Simulation summary

We ran HSE06 on CuZn₃Te₄ (P4̄3m) ((110)-plane biaxial strain: -1%) and found that its average volume per atom is 27.7 Å³ per atom.

We ran PET-OMat-S (machine-learned potential) on SrCu₂F₆ (P3̄1m) and found that its average volume per atom is 14.5 Å³ per atom.

We ran r2SCAN+SOC on lithium monoboride (P6₃/mmc) and found that its average volume per atom is 10.8 Å³ per atom.

We ran r2SCAN on YAlF₆ (Fm3̄m) ((001)-plane biaxial strain: +3%) and found that its average volume per atom is 16.6 Å³ per atom.

When NbCr₂C₂N (Amm2) is calculated with HSE06, the average volume per atom is 8.9 Å³ per atom.

We ran rev-vdW-DF2 on Au₂SbTe (Amm2) (remark: doubtful: it relaxed to a cell whose proportions differ from the given one's by over 8%) and found that its average volume per atom is 24.5 Å³ per atom.

We ran PBEsol on Ta₂MoCr (Fm3̄m) and found that its average volume per atom is 15.4 Å³ per atom.

When CuHg₂GaSe₂S₂ (P1) is calculated with PET-OMAD-S (machine-learned potential), the average volume per atom is 23.1 Å³ per atom.

When MgAl5 (P-6m2) is calculated with HSE06, the average volume per atom is 17.3 Å³ per atom.

When fct CoPt (-2% axial strain in the [001] direction) is calculated with MEAM (force field), the average volume per atom is 13.4 Å³ per atom. Experimentally, unstrained CoPt (P4/mmm) has a volume of 13.34 Å³/atom (diffraction).

We ran PBEsol on ZnHgTe2 (P3m1) and found that its average volume per atom is 31.2 Å³ per atom.

When Ag₃Si₂ (R3̄m) is calculated with AM05, the average volume per atom is 15.8 Å³ per atom.